DFT results

In2GaAlP4 [Cm] (-2% biaxial strain in the (001) plane) was studied in HSEsol, where its calculated VBM–CBM gap equals 1.97 eV. When unstrained Al0.25Ga0.25In0.5P (alloy, F-43m) is measured, the band gap is 2.25 eV (disordered alloy, at direct-indirect crossover composition).

Within HSE06, monoclinic ordered Hf0.5Zr0.5O2 [Pc] (-0.5% isotropic strain within the (001) plane) is found to have a calculated direct gap Eg,dir of 5.939 eV.

Within PBE, monoclinic InGa4AlN6 [Cm] is found to have a CBM effective mass of 0.16 m₀.

Within MACE-MPA-0 (machine-learned potential), YNbSe4 [P-4m2] (remark: doubtful) is found to have a lowest zone-centre optic mode frequency (negative when imaginary) of -44.39 cm⁻¹.

A two-dimensional structure of WSSe (in-plane strain: +2%, biaxial) was studied in SCAN (remark: doubtful), where its ionization potential (IP) equals 5.92 eV.

Within PBE, alpha-Si3N4 [P31c] ((10-10)-plane biaxial strain: -1.5%, cell clamped out of plane) is found to have a calculated VBM–CBM gap of 4.67 eV. Measurements on unstrained Si3N4 (P31c) find an optical gap of 5.6 eV (powder, diffuse reflectance edge).

Within PBEsol, a two-dimensional structure of Bi2S3 (+6% uniaxial strain along the shortest lattice vector) is found to have a CBM effective mass of 0.14 m₀.

monoclinic ordered Nb0.25Ta0.75O2 [C2/m] was studied in PBEsol, where its ρ_calc equals 9.050 g/cm³, its mean distance to the closest neighbouring atom equals 2.010 angstrom, its length of lattice vector a equals 9.883 angstrom, its b-axis length equals 5.739 angstrom, its length of lattice vector c equals 4.942 angstrom and its β (conventional cell) equals 90.02 degrees.

Within PBE, MgCdZn2O4 [P3m1] (-0.5% biaxial strain in the (0001) plane) is found to have a CBM effective mass of 0.15 m₀.

Within MACE-MPA-0 (machine-learned potential), monoclinic ordered Ge0.25Si0.75 [Cm] is found to have an average volume per atom of 21.1 A^3/atom.

Within PET-OMAD-S (machine-learned potential), GaAlO3 [R-3] (at 8 GPa) is found to have an average volume per atom of 8.8 A^3/atom.

rhombohedral Zn3GeO4 [R3m] (-1% isotropic strain within the (0001) plane) was studied in rev-vdW-DF2 (remark: doubtful), where its harmonic average of the effective mass of holes over crystal directions equals 3.464 m₀.

BaSrTi2O6 [R3m] was studied in HSEsol, where its calculated direct gap Eg,dir equals 3.453 eV. When BaSrTi2O6 (alloy, Pm-3m) is measured, the smallest direct gap is 3.96 eV (film, optical transmittance).

monoclinic ordered Mg0.375Zn0.625O [Pm] (+2% axial strain in the [001] direction) was studied in PBEsol, where its average volume per atom equals 11.9 A^3/atom.

Within MS2, a sheet of CoBr2 (+3% biaxial strain in its plane) is found to have a largest local spin magnetic moment μ_spin of 2.518 μ_B, a strain energy of 11.11 meV per atom and a mean in-plane 2D stress (positive = tensile) of 1.471 N/m.

tetragonal TiO2 [P42/nmc] (under 16 GPa pressure) was studied in CHGNet 0.3.0 (machine-learned potential), where its average volume per atom equals 9.4 A^3/atom. Experiment gives TiO2 (P42/mnm) at ambient pressure a volume of 10.38 Å³/atom (diffraction).

rhombohedral ordered Sc0.5In0.5N [R-3m] was studied in PET-OMat-S (machine-learned potential), where its energy difference ΔE with respect to the P3m1 ordered configuration equals 9.405 meV per atom.

tetragonal Y2GaN3 [I4/mmm] was studied in PBE, where its CBM effective mass equals 0.27 m₀.

monoclinic PbSiGe2 [Pm] (P1 ordered phase, 67% dissimilar pairs) was studied in r2SCAN, where its average volume per atom equals 26.0 A^3/atom.

Within PBE, NaSr3BiO6 [R-3c] (-1.2% uniaxial strain along [1-100]) is found to have a strain averaged over the two transverse directions of 0.348 %.

Within rev-vdW-DF2, M-type YTaO4 (remark: doubtful: it includes the strain energy of another functional's geometry) is found to have a total-energy difference E − E_P-4m2 of -205.4 meV per atom.

tetragonal Hf2Nb2TiC5 [I4mm] was studied in PET-OMat-S (machine-learned potential), where its average volume per atom equals 11.6 A^3/atom.

Within PBEsol, BC8 C (-1.2% isotropic strain within the (110) plane) is found to have a CBM effective mass of 0.43 m₀. When unstrained C (diamond, Fd-3m) is measured, the electron mass is 0.386 m_e (single crystal, conductivity, time-resolved cyclotron resonance).

Within PBEsol, cubic LaFeO3 [Pm-3m] is found to have an average volume per atom of 11.0 A^3/atom. When LaFeO3 (Pnma) is measured, the volume is 12.11 Å³/atom (diffraction).